Simulation summary

| Crystal | Symmetry | System | Theory | Result | experiment |
|---|---|---|---|---|---|
| Ni2CrSe4 | P-42m | - | rev-vdW-DF2 | density 5.446 g/cm³; mean distance to the nearest neighbour 2.282 Å; lattice constant a 5.299 Å; lattice constant c 5.269 Å; mean distance from the Ni site to its 4 nearest neighbours 2.320 Å | - |
| rhombohedral Rb3TeO3F3 | R3, no. 146 | - | DFT-r2SCAN | density 4.272 g/cm³; mean distance to the nearest neighbour 2.197 Å; lattice constant a 6.508 Å; mean distance from the Rb site to its first shell of neighbours 3.064 Å | - |
| tetragonal CaCoAgSi2 | I-4m2, no. 119 | - | DFT-r2SCAN | density 5.108 g/cm³; mean distance to the nearest neighbour 2.563 Å; lattice constant a 4.119 Å; lattice constant c 10.08 Å; mean distance from the Ag site to its 4 nearest neighbours 2.451 Å | - |
| orthorhombic NbIr2Al6 | Fmmm, no. 69 | - | DFT-PBEsol | density 8.058 g/cm³; mean distance to the nearest neighbour 2.609 Å; lattice constant a 4.546 Å; lattice constant b 8.439 Å; lattice constant c 13.73 Å; mean distance from the Ir site to its 14 nearest neighbours 2.840 Å | - |
| rhombohedral Na5InF8 | R-3m, no. 166 | C2/m starting geometry | DFT-HSE06 | density 3.005 g/cm³; mean distance to the nearest neighbour 2.138 Å; lattice constant a 6.607 Å; lattice constant c 16.74 Å; shortest distance from In to another atom 2.092 Å | - |
| trigonal NbMo2O8 | P-3m1, no. 164 | - | r2SCAN+rVV10 | density 4.091 g/cm³; mean distance to the nearest neighbour 1.787 Å; lattice constant a 5.751 Å; lattice constant c 5.850 Å; mean distance from the Nb site to its 6 nearest neighbours 1.981 Å | - |
| tetragonal CuAgSb2N4 | I-4, no. 82 | - | DFT-r2SCAN | density 6.808 g/cm³; mean distance to the nearest neighbour 2.065 Å; lattice constant a 4.967 Å | - |
| cubic TiNb15 | Pm-3m, no. 221 | biaxially strained by +1.6% in the (110) plane | DFT-r2SCAN | density 8.286 g/cm³; mean distance to the nearest neighbour 2.816 Å; shortest distance from Ti to its first shell of neighbours 2.851 Å; longest distance from Ti to its first shell of neighbours 2.900 Å; strain normal to the (110) plane -2.587 % | - |
| triclinic LiSnCl3 | P1, no. 1 | - | DFT-PBEsol | density 2.809 g/cm³; mean distance to the nearest neighbour 2.430 Å; lattice constant a 4.174 Å; lattice constant b 5.422 Å; lattice constant c 6.208 Å; mean distance from the Li site to its 5 nearest neighbours 2.517 Å | - |
| triclinic C10H12Sb2O4 | P-1, no. 2 | - | r2SCAN+D3(BJ) | density 2.227 g/cm³; mean distance to the nearest neighbour 1.277 Å; lattice constant a 5.832 Å; lattice constant b 6.082 Å; lattice constant c 9.738 Å; mean distance from the Sb site to its 2 nearest neighbours 1.708 Å | - |
| rhombohedral MgZnO2 | R-3m, no. 166 | - | DFT-r2SCAN | density 5.315 g/cm³; mean distance to the nearest neighbour 2.107 Å; lattice constant a 3.001 Å; lattice constant c 14.63 Å; shortest distance from Zn to another atom 2.141 Å | - |
| tetragonal Mo4ZrN4 | I4/m, no. 87 | - | DFT-r2SCAN | density 8.805 g/cm³; mean distance to the nearest neighbour 2.162 Å; lattice constant a 6.847 Å; lattice constant c 4.273 Å; mean distance from the Zr site to its 4 nearest neighbours 2.246 Å | - |
| Hf6HgBi2 | P-62m | - | DFT-r2SCAN | density 13.79 g/cm³; mean distance to the nearest neighbour 2.906 Å; lattice constant a 7.763 Å; lattice constant c 3.899 Å; mean distance from the Hg site to its 6 nearest neighbours 2.756 Å | - |
| CdMg3S2Te2 | R3m | - | DFT-r2SCAN | density 3.714 g/cm³; mean distance to the nearest neighbour 2.573 Å; lattice constant a 4.295 Å; lattice constant c 42.36 Å; mean distance from the Mg site to its 4 nearest neighbours 2.601 Å | - |
| tetragonal CeAu2Si2 | I4/mmm, no. 139 | - | DFT-PBEsol | density 10.64 g/cm³; mean distance to the nearest neighbour 2.584 Å; lattice constant a 4.262 Å; lattice constant c 10.14 Å; mean distance from the Au site to its 4 nearest neighbours 2.540 Å | a = 4.301, c = 10.212 Å (diffraction) |
| Sr2LiAuP2 | Pmm2 | - | DFT-r2SCAN | density 5.337 g/cm³; mean distance to the nearest neighbour 2.730 Å; lattice constant a 4.288 Å; lattice constant b 4.308 Å; lattice constant c 14.86 Å; mean distance from the Au site to its 3 nearest neighbours 2.507 Å | - |
| tetragonal ZnY2SiN4 | I-42m, no. 121 | - | DFT-PBEsol | density 4.894 g/cm³; mean distance to the nearest neighbour 1.941 Å; lattice constant a 4.876 Å; lattice constant c 9.343 Å; mean distance from the Si site to its 4 nearest neighbours 1.786 Å | - |
| tetragonal Fe3Pt2 | I4/mmm, no. 139 | - | DFT-PBEsol | density 14.41 g/cm³; mean distance to the nearest neighbour 2.489 Å; lattice constant a 2.823 Å; lattice constant c 16.13 Å; mean distance from the Pt site to its 8 nearest neighbours 2.696 Å | - |
| ErAl2 | Fd-3m | +2.4% biaxial strain in the (001) plane | DFT-PBEsol | density 6.007 g/cm³; mean distance to the nearest neighbour 2.921 Å; shortest distance from Er to its first shell of neighbours 3.219 Å; longest distance from Er to its first shell of neighbours 3.413 Å; strain normal to the (001) plane -0.897 % | unstrained ErAl2 (Fd-3m): density 6.203 g/cm³ (X-ray density) |
| tetragonal Pd2SSe | P-4m2, no. 115 | - | DFT-r2SCAN | density 6.619 g/cm³; mean distance to the nearest neighbour 2.370 Å; lattice constant a 3.583 Å; lattice constant c 6.329 Å; mean distance from the Pd site to its 4 nearest neighbours 2.391 Å | - |
| tetragonal SrAg6Si2 | P4/mmm, no. 123 | - | DFT-r2SCAN | density 7.699 g/cm³; mean distance to the nearest neighbour 2.687 Å; lattice constant a 4.411 Å; lattice constant c 8.769 Å; mean distance from the Sr site to its 16 nearest neighbours 3.352 Å | - |
| tetragonal NaBaAgGeS4 | I-4, no. 82 | - | DFT-PBEsol | density 4.128 g/cm³; mean distance to the nearest neighbour 2.455 Å; lattice constant a 6.929 Å; lattice constant c 7.859 Å; mean distance from the Ge site to its 4 nearest neighbours 2.225 Å | - |
| tetragonal Li3BiS4 | I4/mmm, no. 139 | - | DFT-r2SCAN | density 3.989 g/cm³; mean distance to the nearest neighbour 2.605 Å; lattice constant a 5.337 Å; lattice constant c 10.46 Å; mean distance from the S site to its 6 nearest neighbours 2.651 Å | - |
| orthorhombic AgAsF4 | Pmn21, no. 31 | - | DFT-PBEsol | density 5.591 g/cm³; mean distance to the nearest neighbour 2.072 Å; lattice constant a 3.401 Å; lattice constant b 6.078 Å; lattice constant c 7.438 Å; mean distance from the As site to its 6 nearest neighbours 2.091 Å | - |
| orthorhombic V6AlGa | Amm2, no. 38 | - | DFT-r2SCAN | density 6.143 g/cm³; mean distance to the nearest neighbour 2.559 Å; lattice constant a 4.285 Å; lattice constant b 5.765 Å; lattice constant c 8.806 Å; mean distance from the V site to its 14 nearest neighbours 2.780 Å | - |
| Co5O8 | F-43m | - | DFT-r2SCAN | density 5.584 g/cm³; mean distance to the nearest neighbour 1.859 Å; lattice constant a 7.952 Å; mean distance from the Co site to its first shell of neighbours 1.886 Å | - |
| tetragonal MgGa2 | I4/mmm, no. 139 | - | DFT-r2SCAN | density 4.966 g/cm³; mean distance to the nearest neighbour 2.894 Å; lattice constant a 3.023 Å; lattice constant c 11.99 Å; mean distance from the Mg site to its 14 nearest neighbours 3.118 Å | - |
| CsRb3Gd4S8 | R-3m | - | DFT-PBEsol | density 4.816 g/cm³; mean distance to the nearest neighbour 2.905 Å; lattice constant a 8.140 Å; lattice constant c 22.98 Å; mean distance from the S site to its 3 nearest neighbours 2.769 Å | - |
| monoclinic NaBi2NbSe6 | C2/m, no. 12 | - | DFT-PBEsol | density 6.025 g/cm³; mean distance to the nearest neighbour 2.639 Å; lattice constant a 15.42 Å; lattice constant b 7.022 Å; lattice constant c 10.70 Å; β of the conventional cell 106.5 ° | - |
| monoclinic Ag3Rh3Ni6Al4 | Cm, no. 8 | - | DFT-PBEsol | density 8.790 g/cm³; mean distance to the nearest neighbour 2.489 Å; lattice constant a 10.31 Å; lattice constant b 7.705 Å; lattice constant c 6.984 Å; β of the conventional cell 131.9 ° | - |
| tetragonal HfZr2Zn3 | I4/mmm, no. 139 | I4/mmm ordering, 56% unlike pairs | DFT-r2SCAN | density 8.524 g/cm³; mean distance to the nearest neighbour 2.846 Å; lattice constant a 4.675 Å; lattice constant c 19.86 Å | - |
| Ti2Ru2CoCuAl2 | I-4 | - | DFT-r2SCAN | density 7.383 g/cm³; mean distance to the nearest neighbour 2.566 Å; lattice constant a 5.992 Å; lattice constant c 11.89 Å | - |